* Ga5 Ti4 Zn1 [P4/m, No. 83]: r²SCAN heat of formation -0.5 eV per atom
* silica [I-42d, No. 122]: r²SCAN+rVV10 density 2.32 g cm⁻³, E_hull (compound itself excluded from the hull) 20 meV atom⁻¹, energy of cohesion 6.51 eV per atom; vs experiment: SiO2 (amorphous, fused quartz fiber): density 2.2 g/cm³; SiO2 (cristobalite): cohesive energy 1845 kJ/mol
* Ag1 Hf2 Re1 [P4/mmm, No. 123]: r²SCAN+rVV10 heat of formation -0.3 eV per atom
* Ba2 Te3 [P-1, No. 2]: G0W0@r²SCAN (with r²SCAN's spin-orbit coupling added) theoretical min. direct gap (G0W0, incl. SOC) 1.91 eV, theoretical energy difference between the lowest direct and fundamental quasiparticle gaps (G₀W₀ including spin–orbit coupling) 0.00 eV
* Al11 La6 O28 Ta1 [C2, No. 5]: r²SCAN net spin moment 0.0 μ_B/atom
* aluminum phosphate [I-4, No. 82]: r²SCAN ion-clamped dielectric constant (r²SCAN) 2.10; vs experiment: AlPO4 (P3221): electronic permittivity 2.32 (in the basal plane, optical value quoted from Weber's handbook)
* F7 Hf1 Pr1 [P2₁, No. 4]: r²SCAN, harmonic lowest zone-center optical phonon frequency from r2SCAN (imaginary modes shown as negative) 34 cm⁻¹, ω_max(Γ) (r2SCAN, no LO-TO splitting) 639 cm⁻¹, DFT (r2SCAN) frequency of the lowest-lying period-doubling lattice mode (imaginary taken as negative) 28 cm⁻¹, largest imaginary phonon frequency (r2SCAN, given as negative, 0 if none) 0 cm⁻¹, phonon cutoff frequency from r2SCAN 639 cm⁻¹, phonon DOS centroid (r2SCAN) 250 cm⁻¹
* NaCaMgFeSi4O12 [C2], (010) surface: r²SCAN+U (remark: may be polar) surface energy per unit area 1.3 J/m²